Ca6Ba (space group I4/mmm) by r2SCAN → D_calc 1.93 g/cm³, energy above the convex hull of competing phases 29 meV/atom, cohesive energy 2.05 eV per atom, D(EF) 1.43 per eV per atom
CoEr2Ge2 (space group C2/m) by r2SCAN → D_calc 9.37 g/cm³, energy above the convex hull of competing phases 15 meV/atom, D(EF) 0.48 per eV per atom
GaRhMg2 (space group F-43m) by r2SCAN → E_f -0.38 eV per atom
FeBaO3 (space group C2/m) by r2SCAN+U → site magnetic moment (max.) 1.80 μB, volume magnetization μ0M 0.00 T, FM stabilisation energy against the most favourable competing order -12 meV per magnetic atom; vs observed: FeBaO3 (cubic perovskite, Pm-3m): saturation moment per atom = 0.7 μB (powder, in a saturating field, magnetisation)
post-aragonite barium carbonate by PBE → average volume per atom 13.9 Å³ per atom; vs observed: BaCO3 (Pnma): volume = 15.22 Å³/atom (diffraction)
Be4LaNaN4 (space group I4/mcm) by HSE06 → theoretical direct gap Eg^dir 3.08 eV
IrNbSi (space group Pnma) by PBE → modulus of elasticity in shear 122.2 GPa, Young's modulus 314 GPa
Co2ThB2 (space group I4/mmm) by r2SCAN → average volume per atom 12.6 Å³ per atom
AgCuKAs4 (space group F222) by r2SCAN → average volume per atom 23.4 Å³ per atom
strontium gadolinium tantalate (space group I4/m) by r2SCAN → D_calc 7.03 g/cm³, energy above the convex hull of competing phases 21 meV/atom, cohesive energy 6.66 eV per atom
Cr2TlF5 (space group Immm) by r2SCAN+U → magnetization M 0.00 μ_B/atom
half-Heusler BiNiY (space group F-43m) by r2SCAN → compression modulus 88 GPa
strontium cobaltite (space group Cmcm) by r2SCAN+U → E_f -1.80 eV per atom
IrSr2Si5 (space group Amm2) by PBE → magnetization M 0.00 μ_B/atom
GaBeAsTe (space group Pca21) by r2SCAN → E_f -0.44 eV per atom
In2Na2GeSe6 (space group Cc) by r2SCAN+rVV10 → E_f -0.82 eV per atom